DFT results

[rVV10] orthorhombic CuSiO3 (Pmma), substitutional Ge impurity at the O site (Ge(O)) (2-fold site), 1 of 24 replaced (remark: not the ground state; doubtful: the moment doesn't fit the electron count, so bands are partly filled on this k-mesh): theoretical electronic gap between occupied and empty levels = 0.000 eV
[HSE06] CeRu4Sn6 (I-42m), (001) surface, 14.6 Å film: theoretical band gap Eg = 0.0 eV
[r2SCAN] monoclinic Pb3SSeTe (C2/m): theoretical widest DOS gap near the Fermi level EF = 0.651 eV, theoretical electronic gap between occupied and empty levels = 0.651 eV
[LDA] tetragonal InK3Br4 (I4/mmm), neutral Br vacancy defect (Vac(Br)) (next to 1 In and 5 K), supercell of 32 atoms: net spin magnetisation per cell = 1 μ_B, largest local magnetic moment (spin contribution) = 0.476 μ_B
[MEAM (force field)] monoclinic Co7V3 (C2/m): bulk modulus B0 = 183 GPa
[HSE06] orthorhombic Al3Zr2 (Fdd2), (100) face, t_film = 7.2 Å: workfunction = 3.8 eV
[r2SCAN] rhombohedral Bi, substitutional Y impurity (Y(Bi)), 1 of 32 replaced: a-axis lattice constant = 4.537 angstrom, unit-cell edge length c = 12.09 angstrom, ⟨dNN⟩ (dopant site, 6-fold coordination) = 3.275 angstrom, change in average atomic volume = -2.363 %
[r2SCAN+D3(BJ)] monoclinic In2SSeTe (Cm), free-standing 2D crystal, N = 2 layers: density of states N(E) averaged over approximately EF ± 0.2 eV = 0.105 states/eV per atom
[PBEsol] tetragonal Sn2Ca2Se3S (I4/mmm): bulk modulus B0 = 56 GPa
[PBEsol] rhombohedral NiBaSe2O8 (R-3), neutral O self-interstitial (O(i)), supercell of 36 atoms: net spin magnetisation per cell = 6 μ_B, largest local magnetic moment (spin contribution) = 1.576 μ_B
[PBEsol] orthorhombic Ga3ZnY4 (Imm2), (100) face, t_film = 4.0 Å: γ_surf = 1.3 J m-2
[r2SCAN] tetragonal Al6CuIrTi (P4mm), neutral Ti-on-Ir antisite (Ti(Ir)), supercell of 36 atoms: density of states N(E) averaged over approximately EF ± 0.4 eV = 0.436 states/eV per atom
[HSE06] triclinic Al2Ga2S2TeSe3 (P1) (remark: doubtful: it includes the strain energy of another functional's geometry): mixing enthalpy with respect to Cc GaAlSSe2 and Cc GaAlSTe2 = 4.056 meV/atom
[LDA] tetragonal Hf2GeAs3 (P-4m2), neutral As vacancy defect (Vac(As)) (8-fold site), 24-atom supercell, referenced to the pure elements (remark: doubtful: it includes the strain energy of another functional's geometry): formation energy = 1.7 eV
[HSE06] BaCoP2O7 (P-1): a-axis lattice constant = 5.334 angstrom, length of lattice vector b = 7.479 angstrom, unit-cell edge length c = 7.609 angstrom; vs experimental value: a = 5.323 Å (diffraction, on the paper's own axes)
[PBEsol] TaV3Co2 (Fmm2): theoretical band gap Eg = 0.0 eV
[r2SCAN+D3(BJ)] SbAsS3 (Pnma), Pb substituting for Sb, 1 in 8 (remark: doubtful: the cells may differ in a second way, such as a distortion that only some of them made, so their differences needn't come from the stated change): theoretical widest DOS gap near the Fermi level EF = 1.471 eV, theoretical electronic gap between occupied and empty levels = 0.000 eV; vs experimental value: SbAsS3 (amorphous): optical gap 1.87 eV (film, 298 K, indirect allowed Tauc fit, after 532 nm laser illumination, optical transmission)
[HSE06] Mn3Co (P4/mmm), (110) surface, 3.9 Å film: net spin moment = 3.5 μB per atom
[PBEsol] Cd5HgTe6 (C2), (100) surface, 20.7 Å film: electron affinity χ = 4.3 eV
[HISS] tetragonal Zn4MgCa2Ge3 (P-4m2): density of states N(E) averaged over approximately EF ± 0.4 eV = 0.155 states/eV per atom
[PBEsol+DMFT] tetragonal WMnCu6Se8 (P-4m2): largest lasting magnetic moment of any d shell in the paramagnetic regime = 3.747 μ_B, maximum short-time (τ = 0) d-shell moment = 3.944 μ_B
[PBEsol] tetragonal Co3Ir2 (I4/mmm): density of states N(E) averaged over approximately EF ± 0.4 eV = 1.213 states/eV per atom, near-EF spin polarization = -28.66 %, largest local magnetic moment (spin contribution) = 1.746 μ_B
[vdW-DF2] Ni5V, (110) slab, approximately 9 Å thick, {311} in cubic notation, with palladium replacing the outermost nickel: workfunction = 4.9 eV
[r2SCAN+rVV10] monoclinic CrPO5 (Cc), neutral P-on-Cr antisite (P(Cr)), supercell of 28 atoms: theoretical widest DOS gap near the Fermi level EF = 1.339 eV, theoretical electronic gap between occupied and empty levels = 1.339 eV
[r2SCAN] tetragonal Ga3IrLa (I4mm): atomic volume = 20 Å^3/atom
[PET-OMat-S (machine-learned potential)] rhombohedral Pd3NiFeZr (R3m): E_form = -0.2 eV per atom
[PBEsol] monoclinic Pd2Co (C2/m), (100) face, t_film = 4.8 Å: γ_surf = 2.1 J m-2
[HSE06] tetragonal AgHf (P4/nmm), (001) face, t_film = 6.5 Å (remark: doubtful: it includes the strain energy of another functional's geometry): γ_surf = 3.1 J m-2
[vdW-DF3-opt2] tetragonal AlCu2CaS4 (I-42m), neutral Al vacancy defect (Vac(Al)), 32-atom supercell, referenced to the pure elements (remark: doubtful: it includes the strain energy of another functional's geometry): formation energy = 4.8 eV
[r2SCAN] tetragonal MnCd4S4Se (I-4): E_form = -0.9 eV per atom
[PBEsol] cubic IrGe2 (Fm-3m): atomic volume = 17 Å^3/atom
[HSE06] tetragonal SnAg (I4/m), (110) face, t_film = 7.5 Å: density of states N(E) averaged over approximately EF ± 0.2 eV = 0.313 states/eV per atom